We ran revPBE on tin-site arsenic (next to 2 Ge and 2 Sn) in Sn2GeSi (space group Pmm2) (+0.5% equibiaxial strain parallel to (001), a {001} plane of the underlying tetragonal lattice, As doping level 25%) and found that its mean density of states in a window of roughly ±0.4 eV centred on E_F is 0.333 states/eV per atom.

We ran DFT (r2SCAN) on the Co3Al8(100) surface (space group C2/m) (4.0 Å thick layer) and found that its workfunction is 4.32 eV.

We ran DFT (r2SCAN) on the HfTa(11-20) surface (space group R-3m) (6.1 Å thick layer) (remark: doubtful: it includes the strain energy of another functional's geometry) and found that its surface energy σ is 2.03 J/m^2.

When ZrWO4 (space group Pc) is calculated with DFT-PBEsol, the calculated density is 8.575 g/cm³, the avg. NN distance r_NN is 2.039 angstrom, the unit-cell edge length a is 5.036 angstrom, the length of lattice vector b is 5.017 angstrom, the c-axis lattice parameter is 5.326 angstrom and the conventional-cell β is 102.6 °.

We ran DFT-PBEsol on the MgPb3(11-20) surface (space group P-6m2) (3.5 Å thick layer) (remark: doubtful) and found that its mean density of states in a window of roughly ±0.2 eV centred on E_F is 0.649 states/eV per atom.

We ran SevenNet-0+D3(BJ) (machine-learned potential) on W2Se3S (space group Cm) and found that its cell volume per atom is 19.5 Å³/atom.

We ran DFT-PBE on titanium-site manganese (next to 3 S and 3 Se) in Ti3SeS2 (space group P-6m2) (1 in every 12 substituted) and found that its mean density of states in a window of roughly ±0.4 eV centred on E_F is 0.438 states/eV per atom, its spin polarization near E_F is 13.21 %, its total spin moment m_s of the cell is 2.933 Bohr magnetons and its maximum local spin moment is 3.366 Bohr magnetons.

We ran DFT-PBEsol on tetragonal strontium hafnium oxide and found that its m_e* is 0.62 m_e.

When In3Ga2AlP6 (space group P3m1) is calculated with DFT (r2SCAN), the unit-cell edge length a is 4.018 angstrom and the c-axis lattice parameter is 19.74 angstrom.

We ran PBEsol+D3 on the In2Al2PAs3(010) surface (space group Cm) (6.1 Å thick layer) and found that its calculated smallest direct gap is 0.440 eV.

When a sheet of In3Se2S (space group Cm) (2 layers) is calculated with PBE+D3(BJ), the avg. NN distance r_NN is 2.599 angstrom, the distance between the outermost atomic planes is 13.74 angstrom and the mean interlayer distance is 8.262 angstrom.

We ran DFT (LDA) on the sodium thiochromite(11-20) surface (space group P-3m1) (7.0 Å thick layer) (remark: doubtful: it includes the strain energy of another functional's geometry) and found that its surface energy σ is 1.06 J/m^2.

We ran PET-OMat-S (machine-learned potential) on a neutral rubidium vacancy (12-fold site) in Rb3Cr2Cl9 (space group P6_3/mmc) (28-atom supercell, referenced to the pure elements) and found that its defect formation energy is 4.18 eV.

We ran DFT-PBE on a (010)-oriented film of iron ditelluride (~9 Å thick) and found that its net magnetization is 0.31 μB per atom.

We ran DFT-PBE on the β-moly disilicide(0001) surface (space group P6_222) (6.6 Å thick layer) (remark: doubtful: it includes the strain energy of another functional's geometry) and found that its surface energy σ is 2.04 J/m^2.

When a neutral tungsten vacancy (site 2 of 2) in NbW2Mo2C5 (space group P3m1) (supercell size: 40 atoms) is calculated with DFT (r2SCAN), the mean density of states in a window of roughly ±0.4 eV centred on E_F is 0.297 states/eV per atom.

We ran DFT-PBE on the CoPtGeSi(100) surface (space group P2_1) (14.4 Å thick layer) and found that its avg. NN distance r_NN is 2.378 angstrom, its separation of the film's two opposite outermost atomic planes is 12.88 angstrom and its closest atom–atom distance is 2.311 angstrom.

When Ag4SeTe (space group Pc) is calculated with SCAN (remark: doubtful: it includes the strain energy of another functional's geometry), the enthalpy of formation is -0.07 eV/atom.

When alpha-cristobalite silicon(IV) oxide (space group P4_32_12) is calculated with non-SCC DFTB (tight binding), the cell volume per atom is 13.5 Å³/atom. Measurements on SiO2 (P43212) find a volume of 14.27 Å³/atom (296 K, diffraction).

We ran PET-OMat-S (machine-learned potential) on Ti2CoNiSi2 (space group Pmn21) and found that its cell volume per atom is 13.1 Å³/atom.

We ran DFT-PBEsol on PdPtSbI (space group P3m1) and found that its mean density of states in a window of roughly ±0.2 eV centred on E_F is 0.414 states/eV per atom and its Fermi velocity averaged over the Fermi surface is 5.220 10⁵ m/s.

When gallium-site germanium (next to 3 As and 1 P) in CuPt-ordered Ga2PAs (1 in every 14 substituted) is calculated with DFT-PBE, the energy of substitution is 1.41 eV.

When neutral tantalum on the lithium site (site 2 of 3) in Li5TaO5 (space group C2/m) (33-atom supercell, referenced to the pure elements) is calculated with DFT-PBEsol, the defect formation energy is 4.13 eV.

We ran DFT (r2SCAN) on a neutral cobalt vacancy (site 1 of 3) in Li4Co3OF8 (space group Cm) (supercell size: 48 atoms) and found that its total spin moment m_s of the cell is 22 Bohr magnetons and its maximum local spin moment is 2.615 Bohr magnetons.